{"compound": "Rb2Mg2AsSb", "space_group": "P4mm", "method": "optPBE-vdW", "Debye characteristic temperature from elastic data [K]": 211.2}
{"compound": "Mg2NbN3", "space_group": "C2/c", "method": "HISS+SOC", "calculated smallest direct gap [eV]": 3.544}
{"compound": "TlCdRhF6", "space_group": "P312", "method": "r²SCAN", "electron effective mass m* [m_e]": 1.67}
{"compound": "delta-yttrium(II) hydride", "method": "LDA", "atomic volume [Å³/atom]": 11, "measured": "volume = 12.02 Å³/atom (diffraction)"}
{"compound": "GaSc2AlN4", "space_group": "Pmmm", "method": "r2SCAN+SOC", "mh* (harmonic average over directions) [m_e]": 0.329}
{"compound": "Sr2ThLi2S5", "space_group": "C2/m", "method": "HSE06", "formation energy per atom [eV per atom]": -2.0}
{"compound": "BaAlGaB2O7", "space_group": "R3", "method": "LDA", "remark": "doubtful: it includes the strain energy of another functional's geometry", "enthalpy of mixing ΔH_mix from the R32 end members BaGa2B2O7 and BaAl2B2O7 [meV atom⁻¹]": -2.794}
{"compound": "BaSrSn2N4", "space_group": "I-4", "system": "[110] axis strained uniaxially by -0.5%", "method": "PET-MAD-S 1.6 (machine-learned potential)", "atomic volume [Å³/atom]": 18}
{"compound": "Mg6TiO8", "space_group": "Fm-3m", "system": "under uniaxial strain of +1.5% in the [001] direction, other dimensions fixed", "method": "HSE06", "calculated smallest direct gap [eV]": 5.575, "strain-induced change in total energy [meV atom⁻¹]": 1.702, "uniaxial stress σ (positive in tension) [GPa]": 3.556}
{"compound": "Al2NP", "space_group": "P-4m2", "method": "GGA-PBEsol", "minimum optical phonon frequency ω_min at the Γ point (imaginary modes negative) [1/cm]": 109.5, "relative permittivity εr (electronic contribution, averaged over directions)": 7.637, "long-wavelength index of refraction (isotropic average)": 2.764}
{"compound": "elemental silicon", "space_group": "Ia-3", "system": "sheared by +3.6% between the [001] and [110] axes", "method": "HSE12s", "strain-induced change in total energy [meV atom⁻¹]": 5.582, "shearing stress [GPa]": 2.772}
{"compound": "monoclinic Ga2S3", "space_group": "Cc", "system": "-1.5% uniaxial strain along [010]", "method": "r²SCAN", "strain-induced change in total energy [meV atom⁻¹]": 0.891, "uniaxial stress σ (positive in tension) [GPa]": -0.862}
{"compound": "CdHg3O4", "space_group": "Pm", "system": "(010)-plane biaxial strain: -2%", "method": "r2SCAN+D3(BJ)", "strain-induced change in total energy [meV atom⁻¹]": 7.096, "mean in-plane stress (negative in compression) [GPa]": -3.959}
{"compound": "Zr6FeIn2", "space_group": "P-62m", "method": "OFR2", "D(E) averaged from about 0.2 eV below to about 0.2 eV above EF [states/eV per atom]": 1.211}
{"compound": "Ga7PSb6", "space_group": "I-4m2", "method": "GGA-PBEsol", "remark": "doubtful: the gap is so narrow that the bands may be crossed or inverted", "calculated band-gap energy [eV]": 0.0}
{"compound": "AgCoPd2As2", "space_group": "P-4m2", "method": "TM", "magnetization M [μB/atom]": 0.2}